Computed values

hybrid DFT (HSE06) gives lithium niobite [P63/mmc] (-1% uniaxial strain along [11-20]) a computed band gap of 2.34 eV. hybrid DFT (HSE06) gives CaNi2Sn2O7 [I4/mmm] (remark: not the ground state; without LO-TO splitting) a highest Γ-point phonon frequency of 861 cm⁻¹. DFT (r2SCAN) predicts that BaSnSeTe [Pmm2] has a formation enthalpy of -1.23 eV/atom. DFT (r2SCAN) predicts that Li2Ga2S3Se [C2] has an ε(0) of 7.5. DFT (r2SCAN) predicts that ZrPdCu4 [F-43m] has a formation enthalpy of -0.35 eV/atom. hybrid DFT (HSE06) predicts that LuSeO3F [P21/m] has an average Lu-site bond length (7 nearest neighbors) of 2.257 Å. DFT-PBEsol gives Ba2HgS2Br2 [C2/m] a CBM effective mass of 0.51 m0. r2SCAN+rVV10 predicts that the zirconium titanium tin sulfide ZrTiSnS6 [P3m1] (+2% uniaxial strain along [11-20]) has a computed E_g^dir of 0.660 eV. DFT-PBEsol predicts that Ga3AlNAs3 [Pm] (+1% biaxial strain in the (001) plane) (remark: without LO-TO splitting) has a highest Γ-point phonon frequency of 500 cm⁻¹. DFT-PBEsol gives barium metatantalate [P-31m] (remark: without LO-TO splitting) a highest Γ-point phonon frequency of 759 cm⁻¹. DFT-PBEsol gives the sodium lithium rhodium hydride Na2LiRhH6 [P-3m1] a bulk modulus K of 20 GPa. AM05 gives InNbO4 [I-4m2] a volume of 14.2 Å^3/atom. In the lab, InNbO4 (P2/c) shows a volume of 11.96 Å³/atom (diffraction). SOGGA predicts that B2 AuMg [Pm-3m] (+1.5% biaxial strain in the (001) plane) has a computed band gap of 0.00 eV. DFT-PBEsol gives the Y-Ir compound YIr [P63/mmc] (on the lattice of LaIr) a mean Fermi velocity ⟨v_F⟩ of 3.039 10⁵ m/s. DFT (r2SCAN) predicts that the Ag-Ru compound AgRu2 [P63/mmc] has a formation enthalpy of 0.31 eV/atom. vdW-DF2 predicts that CsCl-type YIn has a volume of 28.7 Å^3/atom. When YIn (Pm-3m) is measured, the volume is 27.65 Å³/atom (diffraction). WC gives the La-Co-Cd compound LaCoCd5 [P4/mmm] a net magnetization of 0.16 μ_B/atom. DFT (r2SCAN) gives the titanium rhodium platinum germanide Ti2RhPtGe2 [P-6m2] an elastic constant C33 of 251.3 GPa, an elastic constant C44 of 38.75 GPa, a Poisson's ratio from the Hill-averaged bulk and shear moduli of 0.353, a longitudinal sound velocity v_l (polycrystalline) of 5.162 km/s, a transverse acoustic velocity v_T in polycrystalline form of 2.460 km/s and a Debye temperature from elastic constants of 334.3 K. hybrid DFT (HSE06) gives the tantalum cobalt silicide Ta4CoSi [I422] (-1.6% uniaxial strain along [110]) (remark: without LO-TO splitting) a highest Γ-point phonon frequency of 450 cm⁻¹. DFT (r2SCAN) predicts that the Hf-Cu-Al compound HfCu2Al [P63/mmc] (on the lattice of TiCu2Al) has a ρ_ab (phonon-limited, 300 K) of 19.31 uOhm cm, a c-axis electron-phonon resistivity at room temperature of 15.31 uOhm cm, an electron-phonon mass enhancement parameter λ of 0.225 and an electronic mean free path at room temperature of 11.53 nm. DFT-PBEsol gives ScNaSSe [R3m] a computed band gap of 1.47 eV. SevenNet-0 (machine-learned potential) gives TiNbSi3C5 [P3m1] a volume of 11.7 Å^3/atom. hybrid DFT (HSE06) predicts that the W-Ru-Co-Ni compound WRuCoNi [Pmmm] (remark: doubtful) has a lowest q = 0 optical phonon frequency ν_opt (minus sign if imaginary) of 140.4 cm⁻¹. EV93 gives Na3TeF [Pm-3m] (+3.6% uniaxial strain along [111]) a computed band gap of 2.84 eV. hybrid DFT (HSE06) predicts that the calcium iron oxide Ca2FeO3 [P-3m1] has a computed band gap of 3.12 eV. PET-OMat-S (machine-learned potential) predicts that the Ca-Pd-Sn compound CaPd2Sn [R-3m] (+4.5% uniaxial strain along [1-100], other dimensions held) (remark: without LO-TO splitting) has a highest Γ-point phonon frequency of 211 cm⁻¹. PET-MAD-S 1.6 (machine-learned potential) predicts that InGa2BAs4 [R3m] (-2.4% biaxial strain in the (0001) plane, other dimensions held) (remark: without LO-TO splitting) has a highest Γ-point phonon frequency of 638 cm⁻¹. MACE-MPA-0 (machine-learned potential) gives the Sr-La-Fe compound SrLaFe [Cmcm] (remark: without LO-TO splitting) a highest Γ-point phonon frequency of 136 cm⁻¹. DFT-PBEsol gives NbMoAg2Al4 [P-4m2] an elastic constant C33 of 208.4 GPa, an elastic constant C44 of 62.04 GPa and a Poisson's ratio from the Hill-averaged bulk and shear moduli of 0.342. DFT (r2SCAN) gives the scandium titanium oxide Sc4TiO8 [C2/m] (+0.75% biaxial strain in the (010) plane) an E_strained − E_unstrained of 1.128 meV/atom and an average in-plane normal stress (+ tensile, − compressive) of 1.977 GPa. DFT-PBEsol gives the Y-Zn-In compound Y2Zn6In [P-3m1] a bulk modulus K of 82 GPa. DFT (r2SCAN) predicts that the Ba-Cu-In compound BaCuIn3 [Pm-3m] has a DOS near E_F (about ±0.2 eV) of 0.638 states/eV per atom, a direction-averaged Drude plasma frequency of 6.143 eV and a (ρλ)_avg over directions of 10.78 10⁻¹⁶ Ω m².